1. MoS3, sheet: HSE calculated band gap 1.0 eV
2. Ge2BiScS5 (space group P3m1): GW (G0W0@PBE) calculated band gap 1.2 eV
3. Nb₂GaC MAX phase (space group P6₃/mmc), lattice fixed to that of Nb₂AlC: LDA calculated band gap 0.0 eV
4. monoclinic HfO2 (space group P21/c): GGA-PBE calculated band gap 4.0 eV; vs measured: band gap 5.9 eV
5. Ge₄N₄OS (space group Cm), uniaxial strain ε = -1% along [010]: HSE06@PBE calculated band gap 4.1 eV
6. LaAuCoGe₂ (space group I4̄m2): LDA calculated band gap 0.0 eV
7. zinc-blende ZnS (space group F4̄3m): GW (G0W0@LDA) calculated band gap 3.3 eV; vs measured: band gap 3.6 eV (sphalerite)
8. NaAgO (space group P4/nmm): GGA-PBE calculated band gap 0.0 eV
9. Ge₇Si (space group Cmm2), +2% isotropic strain within the (001) plane: MS2 calculated band gap 0.2 eV
10. ThNi2P2 (space group P4/nmm), +0.75% biaxial strain in the (100) plane: r²SCAN calculated band gap 0.0 eV
11. K₅TeCl₃ (space group P6̄2m): HSE calculated band gap 1.3 eV
12. MoS₂, 2D sheet, uniaxial Δa/a0 = +3%, with a the shortest lattice vector: HSE calculated band gap 1.9 eV